First-principles data

Crystal; Space group; System; Functional; Remark; Electron affinity (EA) [eV]; lab value
CdNa2STe (11-20); P3m1; film 6.8 angstroms in thickness; N12-SX; -; 2.58; -
Ga5N2P2As (100); Imm2; film 5.5 angstroms in thickness; DFT (LDA); -; 4.85; -
AuLaO (11-20); R-3m; film 4.1 angstroms in thickness; DFT-HSE06; -; 2.44; -
MoWS3Se; Pmn2_1; ultrathin sheet, 1L; r2SCAN+D3(BJ); doubtful; 4.27; -
KCs4H5; -; (11-20) surface slab, ~9 Å thick, indexed on the ordered crystal's axes; HSEsol; -; 0.66; -
ScAlTa2O8; Cmmm; (100) surface, 9.7 Å film; DFT-HSE06; -; 5.51; -
TiPt3TeSe7; Cm; ultrathin sheet, 2L; TASK; doubtful; 5.15; -
In8TeS2Se5; -; ultrathin sheet; DFT-HSE06; doubtful; 4.07; -
ZnPS3; -; neutral P vacancy in a sheet, 30-atom cell; DFT-r2SCAN; doubtful; 4.76; -
MgCdHgTe3; Cm; (010) surface, 6.9 Å film; HSEsol; -; 3.59; -
In2AsBi (110); I-42d; film 9.2 angstroms in thickness; sX-LDA; -; 4.09; -
GeSe; R-3m; ultrathin sheet, 3L; MVS; doubtful; 3.43; GeSe (Pnma): electron affinity 4.27 eV (ionisation energy less the band gap)
Y2CN2O2 (11-20); P-3m1; film 5.5 angstroms in thickness; MVS; -; 1.08; -
SnSr2; -; (001) surface slab, approximately 10 Å thick; DFT-r2SCAN; -; 2.24; -
TiCaF6; -; (001) surface slab, thickness ≈ 8 Å, Cl substituted for the outermost F; HSE12s; -; 4.36; -
KBaHgSb; F-43m; (110) surface, 14.4 Å film; r2SCAN+rVV10; -; 2.24; -